First-principles data

Nb2Se2ICl (space group Imm2) by r²SCAN+rVV10 → volume 24.2 Å³/atom
Ca3Ni4As4 (space group Immm) by r²SCAN → volume 17.7 Å³/atom
Na2MnRuO6 (space group P21/c) by r²SCAN+U → volume 10.2 Å³/atom
TaNb2W5 (space group I4/mmm) by r²SCAN → volume 16.6 Å³/atom
YIr2Zn4 (space group P42/mnm) by r²SCAN → volume 16.4 Å³/atom
Rb4LiI5 (space group R-3m) by r²SCAN+rVV10 → volume 43.8 Å³/atom
CoNi3Pt4 (space group I4/mmm) by r²SCAN → volume 13.2 Å³/atom
VInSn4 (space group P4/mcc) by r²SCAN → volume 24.3 Å³/atom
Ba8PdPt3 (space group R-3m) by r²SCAN+rVV10 → volume 44.5 Å³/atom
Fr2PdS2 (space group Immm) by r²SCAN+rVV10 → volume 29.9 Å³/atom
Tl2TeI6 (space group P21/c) by r²SCAN+rVV10 → volume 40.1 Å³/atom [experimental value: volume = 40.12 Å³/atom (diffraction)]
Pd4Pt3Ga (space group C2/m) by r²SCAN → volume 14.9 Å³/atom
K3NdSm2Se6 (space group C2/m) by r²SCAN+rVV10 → volume 29.9 Å³/atom
Fe3Pd13 (space group Amm2) by r²SCAN → volume 14.6 Å³/atom
CsLiSO4 (space group Pnma) by r²SCAN → volume 16.1 Å³/atom [experimental value: volume = 16.25 Å³/atom (diffraction)]
Fr2PbPoSe (space group P21/m) by r²SCAN+rVV10 → volume 50.9 Å³/atom
C13H15N3O5 (space group P-1) by r²SCAN+rVV10 → volume 8.9 Å³/atom
RbPdNp2S4 (space group Cmcm) by r²SCAN → volume 24.7 Å³/atom
La3MgGa2 (space group P-3m1) by r²SCAN → volume 28.1 Å³/atom
Li3BiS3 (space group R-3) by r²SCAN → volume 20.4 Å³/atom
Sr2B5O9(OH)·H2O (space group P1) by r²SCAN → volume 10.0 Å³/atom [experimental value: volume = 9.97 Å³/atom (296 K, diffraction)]
Ba6Mg23 (space group Fm-3m) by r²SCAN → volume 30.4 Å³/atom
Lu2MgGe2 (space group P4/mbm) by r²SCAN → volume 20.9 Å³/atom
CsTmZnSe3 (space group Cmcm) by r²SCAN+rVV10 → volume 28.9 Å³/atom [experimental value: volume = 29.27 Å³/atom (153 K, diffraction)]
Rb2Ac2HfSe6 (space group C2/m) by r²SCAN+rVV10 → volume 35.4 Å³/atom
Y4Cu3O4S4 (space group I-42m) by r²SCAN → volume 15.9 Å³/atom
Ac3Ta2N5S2 (space group I4/mmm) by r²SCAN → volume 17.2 Å³/atom
NiCuAu (space group Cmcm) by r²SCAN → volume 13.2 Å³/atom
Pr2Zn5Sn (space group Cmcm) by r²SCAN → volume 20.9 Å³/atom [experimental value: volume = 21.02 Å³/atom (200 K, diffraction)]
CuVO3 (space group Im-3) by r²SCAN → volume 9.4 Å³/atom
BaHfF6 (space group R-3m) by r²SCAN → volume 15.4 Å³/atom
YSc2NpO8 (space group Cmmm) by r²SCAN → volume 13.3 Å³/atom